rock-salt HfC; DFT-PBE; lattice constant a 4.652 Å; density 12.57 g/cm³; mean distance to the nearest neighbour 2.326 Å; shortest distance from C to its first shell of neighbours 2.326 Å; longest distance from C to its first shell of neighbours 2.326 Å [lab value: a = 4.64 Å, density = 12.7 g/cm³ (ceramic, 298 K)]
orthorhombic Ti2TaVO8 [Pmm2], +3% shear, axes [100] and [001]; PET-OMat-S (machine-learned potential); energy relative to the unstrained cell 1.371 meV/atom; shear stress 1.053 GPa
tetragonal Na3PaF8 [I4/mmm], +2.4% [001] uniaxial strain; DFT-r2SCAN (remark: without LO-TO splitting); highest zone-center phonon 538 cm-1
Na3LiCl3I [R3m], +2% biaxial strain in the (0001) plane; DFT (LDA); energy relative to the unstrained cell 2.554 meV/atom; mean in-plane stress, positive in tension 0.907 GPa
trigonal Co2NiSi6 [P-3m1], biaxially strained by -1.2% in the (0001) plane; SevenNet-0 (machine-learned potential) (remark: without LO-TO splitting); highest zone-center phonon 392 cm-1
GeTiO4 [I41md]; rSCAN (remark: doubtful: it includes the strain energy of another functional's geometry); formation energy -2.5 eV/atom
WMoO4 [P-3m1]; PBE+D3(BJ); formation energy -1.9 eV/atom
rhombohedral LaSbAl2O6 [R32]; DFT-PBE; volume 11 Å³/atom
hexagonal ordered Si0.5Sn0.5 [P63mc]; DFT-PBE (remark: without LO-TO splitting); highest zone-center phonon 336 cm-1
tetragonal YScInN3 [I4mm], biaxially strained by +2% in the (100) plane; DFT-r2SCAN (remark: without LO-TO splitting); highest zone-center phonon 569 cm-1
α-LiAlO2, biaxially strained by +0.75% in the (0001) plane; PBE+D4; electron effective mass 0.51 m_e
tetragonal BaMnSbBi [I4/mmm]; DFT-PBE; shear modulus (Hill average) 23.25 GPa; Young's modulus (Hill average) 57.43 GPa; largest spin moment on one atom 3.832 μB; Poisson's ratio (Hill average) 0.235; longitudinal speed of sound in a polycrystal 3.130 km/s; transverse speed of sound in a polycrystal 1.842 km/s
PbZn5Se6 [P3m1]; DFT-PBE; volume 26 Å³/atom
cubic C [Fd-3m], biaxially strained by +1% in the (110) plane; DFT-PBE; volume 6 Å³/atom [lab value: unstrained C (Fd-3m): volume = 5.67 Å³/atom (313 K, diffraction)]
BaVBi2 [I4/mmm]; DFT (LDA); magnetic moment 0.0 μB/atom
monoclinic RbNaH2O2 [Pm], biaxially strained by +1% in the (001) plane; GW (G₀W₀@PBE); calculated band gap 5.2 eV
rhombohedral ordered AlAs0.5Sb0.5 [R3m]; PBE+D3; lowest optical phonon at the zone centre (negative if imaginary) 60.68 cm⁻¹
Zn4InGaO7 [P63/mmc]; SevenNet-0 (machine-learned potential); formation energy -1.6 eV/atom
trigonal GaB3N3P [P3m1], in the AlB3N3P lattice; GFN1-xTB (tight binding); calculated band gap 0.0 eV
tetragonal Li2TaPO6 [P4/m], at 8 gigapascals; DFT-PBE; lattice constant a 4.954 Å; lattice constant c 3.800 Å; density 5.729 g/cm³; mean distance to the nearest neighbour 1.862 Å; shortest distance from Li to its first shell of neighbours 2.309 Å; longest distance from Li to its first shell of neighbours 2.477 Å
cubic LiPd2Sn [Fm-3m]; DFT-PBEsol; density of states within about 0.2 eV of the Fermi level 0.398 states/eV per atom; mean Fermi velocity 8.677 10⁵ m/s
monoclinic Y3AlO6 [Cm], at 4 gigapascals; DFT (LDA); calculated band gap 3.8 eV
hexagonal CsCdBr3 [P63/mmc], +1% [0001] uniaxial strain; DFT-PBEsol; volume 34 Å³/atom [lab value: unstrained CsCdBr3 (P63mc): volume = 34.87 Å³/atom (293 K, diffraction)]
tetragonal Sr3Hf2ZrO9 [P4/mmm], biaxially strained by +3% in the (001) plane; DFT-PBEsol; electron effective mass 0.53 m_e